According to HSE06@PBE, an ultrathin sheet of gallium telluride (GaTe) (+6% biaxial strain in its plane) has an electron affinity of 4.24 eV.
According to rigid-ion Morse (force field), lithium metatitanate (Li2TiO3) (C2/m, No. 12) (C2/m order with 39% unlike pairs) (remark: doubtful: it relaxed to a cell whose proportions differ from the given one's by over 8%) has a volume of 10.4 Å³ per atom. In experiments on Li2TiO3 (C2/c), the volume is 8.86 Å³/atom (diffraction).
At the r2SCAN+rVV10 level, monoclinic MnS4Sb2 shows a largest spin moment on one atom of 4.388 μB.
At the MACE-MPA-0 (machine-learned potential) level, Fe2Co3Ag3 (Pmmm) shows a shear modulus (Hill average) of 54.20 GPa and a Young's modulus (Hill average) of 143.9 GPa.